Calculated properties

Sr2HfS4 in I4/mmm, No. 139, using the Ba2HfS4 cell parameters / r2SCAN meta-GGA / threshold energy for strong absorption (10 per micrometer) 2.544 eV / power reflection coefficient at 589 nm 23.92 % / refractive index at 589 nm 2.908 / extinction coefficient at 589 nm 0.124 / refractive index at 193 nm 2.111 / extinction coefficient at 193 nm 1.457
CsNa2P in R3m / MS-B86bl / calculated band gap 0.40 eV
Rh4SiP in R-3m, No. 166 / PET-OMat-S (machine-learned potential) / B_0 218 GPa
TlInS in Cmcm, No. 63, (001) plane strained biaxially by -0.8% / r2SCAN meta-GGA / a-axis lattice constant 3.931 Å / cell parameter along the b axis 13.80 Å / lattice constant c 6.208 Å / mass per unit volume 6.928 g cm⁻³ / mean NN distance 2.761 Å / smallest first-neighbour distance of sulfur 2.590 Å
Mo2Co in I4/mcm, No. 140 / r2SCAN meta-GGA / minimum optical phonon frequency ω_min at the Γ point (imaginary modes negative) 92.36 1/cm
KAgZnSeS in P-1, No. 2 / PBEsol+D3(BJ) / formation enthalpy -0.68 eV per atom
La3TaO7 in C2221, No. 20 / DD-PBE0 / calculated band gap 5.68 eV [experimental value: La3TaO7 (orthorhombic weberite, Cmcm): band gap 4.6 eV]
Ni2AuSn in I4/mmm / PET-OMat-S (machine-learned potential) / average volume per atom 14.8 A^3/atom
YScS3 in C2/m, No. 12 / rVV10 / directionally averaged hole effective mass (harmonic mean) 1.062 m_0 / G_H 18.62 GPa / Young's modulus (Voigt–Reuss–Hill average) 48.17 GPa / highest Gamma-point phonon wavenumber of the calculated cell 327.8 1/cm / mixing energy relative to Sc2S3 and Y2S3 in the P-3m1 structure 14.46 meV/atom / Poisson's ratio ν_H in the Hill approximation 0.294
Hf2CCd in R3m, No. 160 / DFT (PBEsol) / Θ_D (elastic) 238.5 K
InZnGa6 in P4/mmm / r2SCAN meta-GGA / average volume per atom 18.5 A^3/atom
SnPb5SiC in I-4, No. 82 / HSE06 hybrid DFT / calculated band gap 0.00 eV
GaB3N4 in P-43m, No. 215 / WC (remark: doubtful: it includes the strain energy of another functional's geometry) / mixing energy relative to BN and GaN in the F-43m structure 331.9 meV/atom
Hf2TiSe6 in P-3m1, No. 164 / r2SCAN+D3(BJ) / formation enthalpy -1.45 eV per atom
ZrNiCuSi2 in I-4m2, No. 119 / r2SCAN meta-GGA (remark: without LO-TO splitting) / highest optical phonon frequency at Γ 507 1/cm
SnBr2 in C2/m, No. 12, uniaxial strain ε = -1.5% along [100] / rVV10 / average volume per atom 32.0 A^3/atom
Mg3ZnSe4 in R-3m, No. 166 / DFT (PBEsol) / directionally averaged hole effective mass (harmonic mean) 0.563 m_0 / G_H 41.08 GPa / Young's modulus (Voigt–Reuss–Hill average) 102.8 GPa / stiffness matrix element C11 124.1 GPa / stiffness matrix element C12 43.45 GPa
C4Nb7Mo in P3m1, No. 156 / HSE06 hybrid DFT / calculated band gap 0.00 eV
SrCaTi2N4 in P4mm, No. 99 / WC / calculated band gap 0.78 eV
CaAgPO4 in I-4 / RPA@r2SCAN (remark: doubtful: it includes the strain energy of another functional's geometry) / formation enthalpy -2.30 eV per atom
TiPdGe in P63/mmc, No. 194 / SCAN+rVV10 / average volume per atom 14.9 A^3/atom [experimental value: TiPdGe (P-62m): volume 15.52 Å³/atom (293 K, diffraction)]
Al2SSeTe in Cm, No. 8 / DFT (PBEsol) / average volume per atom 25.9 A^3/atom
Cs3ClI2 in P-3m1 / DFT (PBEsol) / average volume per atom 50.1 A^3/atom
KTaO3 in Pm-3m, +0.75% biaxial strain in the (110) plane / PET-MAD-S 1.6 (machine-learned potential) / strain-induced change in total energy 1.624 meV/atom / mean in-plane stress σ_∥ (positive = tensile) 2.695 GPa